{"formula": "Zn2HgS2Te", "sg": "P3m1", "xc": "Stillinger-Weber (force field)", "elastic constant C44 [GPa]": 21.42, "Hill-averaged Poisson ratio": 0.376, "speed of sound (longitudinal, polycrystalline) [km/s]": 4.565, "S-wave velocity of the polycrystalline material [km/s]": 2.035, "θ_D from the mean sound velocity [K]": 237.1}
{"formula": "Ba2AlNbO6", "sg": "Fm-3m", "xc": "RPBE", "calculated minimum direct band gap [eV]": 2.883}
{"formula": "SbInSe2Te", "sg": "R3m", "xc": "r²SCAN", "remark": "doubtful: it includes the strain energy of another functional's geometry", "ΔH_f [eV per atom]": -0.34}
{"formula": "Si2CGe", "sg": "P3m1", "case": "+3% biaxial strain in the (0001) plane", "xc": "r²SCAN", "D(E) averaged from about 0.2 eV below to about 0.2 eV above E_F [states/eV per atom]": 0.078}
{"formula": "Cd3InAlO6", "sg": "R3m", "case": "on the lattice of Zn3InAlO6", "xc": "PBEsol", "m_h* (harmonic average over directions) [m_e]": 0.951}
{"formula": "CuFe5Se6", "sg": "P-3m1", "case": "-3% uniaxial strain along [11-20]", "xc": "PBE", "total magnetic moment per atom [μB/atom]": 0.71}
{"formula": "La3Mn3Al2C2", "sg": "P-4m2", "case": "at 12 GPa", "xc": "PBEsol", "cell volume per atom [Å³ per atom]": 16.5}
{"formula": "NaCl-type SnS", "xc": "PBEsol", "cell volume per atom [Å³ per atom]": 24.1, "lab value": "volume 24.39 Å³/atom (diffraction)"}
{"formula": "BiSbSe3", "sg": "Pnma", "case": "-2% uniaxial strain along [010]", "xc": "PBE+D3(BJ)", "length of lattice vector a [Å]": 11.64, "unit cell dimension b [Å]": 3.972, "c [Å]": 11.54, "D_calc [g/cm³]": 7.073, "mean NN distance [Å]": 2.737, "minimum distance from Sb to its nearest neighbors [Å]": 2.649}
{"formula": "Mg2Zn3O5", "sg": "Imm2", "xc": "MACE-MPA-0 (machine-learned potential)", "bulk modulus B_0 [GPa]": 125}
{"formula": "WS2", "sg": "P63/mmc", "case": "+1% biaxial strain in the (0001) plane", "xc": "PBE+D3(BJ)", "lattice strain Δd/d_0 of the (0001) planes [%]": -0.314}
{"formula": "GaAl2P3", "sg": "P3m1", "xc": "WC", "cell volume per atom [Å³ per atom]": 20.5}
{"formula": "TaNb4C5", "sg": "R-3m", "xc": "PET-OMat-S (machine-learned potential)", "ΔH_f [eV per atom]": -0.55}
{"formula": "monoclinic Ga2S3", "xc": "PBEsol", "length of lattice vector a [Å]": 11.10, "unit cell dimension b [Å]": 6.380, "c [Å]": 6.999, "D_calc [g/cm³]": 3.687, "mean NN distance [Å]": 2.248, "lattice parameter β (conventional cell) [deg]": 121.0, "lab value": "a = 11.121, b = 6.409, c = 7.012 Å (powder, synchrotron X-ray diffraction, on the paper's own axes), density 3.7 g/cm³ (monoclinic, 298 K)"}
{"formula": "CuSe", "sg": "P63/mmc", "case": "started as NiAs type", "xc": "PBE+D3(BJ)", "calculated bandgap energy [eV]": 0.00}
{"formula": "Nb", "sg": "Im-3m", "xc": "PBE", "D_calc [g/cm³]": 8.515, "mean NN distance [Å]": 2.866, "length of lattice vector a [Å]": 3.309, "average Nb-site bond length (8 nearest neighbors) [Å]": 2.866, "lab value": "density 8.578 g/cm³ (bcc, single crystal), a = 3.301 Å (bcc, 298 K)"}